{"compound": "LaSc(BO₃)₂", "space_group": "#11", "method": "r²SCAN", "remark": "without LO-TO splitting", "highest optical phonon frequency at Γ [cm-1]": 1391}
{"compound": "Ba₈Ta₁₄WTcO₄₈", "space_group": "#149", "method": "r²SCAN", "remark": "without LO-TO splitting", "highest optical phonon frequency at Γ [cm-1]": 798}
{"compound": "Ca₃Ga₃TaSi₂O₁₄", "space_group": "#150", "method": "HSE", "remark": "without LO-TO splitting", "highest optical phonon frequency at Γ [cm-1]": 1007}
{"compound": "Cr2Zr2TiO12", "space_group": "Pbcn", "method": "r²SCAN", "remark": "without LO-TO splitting", "highest optical phonon frequency at Γ [cm-1]": 1048}
{"compound": "ScGaO₃", "space_group": "#62", "method": "r²SCAN", "remark": "without LO-TO splitting", "highest optical phonon frequency at Γ [cm-1]": 691}
{"compound": "HfSiO4", "space_group": "I41/amd", "method": "r²SCAN", "remark": "without LO-TO splitting", "highest optical phonon frequency at Γ [cm-1]": 1026, "expt.": "highest zone-centre phonon 1018 cm⁻¹ (Raman spectroscopy)"}
{"compound": "Hf₃SnO₈", "space_group": "#15", "method": "r²SCAN", "remark": "without LO-TO splitting", "highest optical phonon frequency at Γ [cm-1]": 773}
{"compound": "Cs4BaCaH8", "space_group": "Cmmm", "method": "r²SCAN", "remark": "without LO-TO splitting", "highest optical phonon frequency at Γ [cm-1]": 1256}
{"compound": "PbNd₆O₄(PO₄)₄", "space_group": "#2", "method": "HSE", "remark": "without LO-TO splitting", "highest optical phonon frequency at Γ [cm-1]": 1122}
{"compound": "Li4Be3V3O12Cl", "space_group": "P-43n", "method": "r²SCAN+U", "remark": "without LO-TO splitting", "highest optical phonon frequency at Γ [cm-1]": 953}
{"compound": "Ba₃BeO₄", "space_group": "#167", "method": "r²SCAN", "remark": "without LO-TO splitting", "highest optical phonon frequency at Γ [cm-1]": 895}
{"compound": "HfZrO₄", "space_group": "#2", "method": "r²SCAN", "remark": "without LO-TO splitting", "highest optical phonon frequency at Γ [cm-1]": 759}
{"compound": "orthorhombic perovskite YScO₃", "method": "HSE", "remark": "without LO-TO splitting", "highest optical phonon frequency at Γ [cm-1]": 673}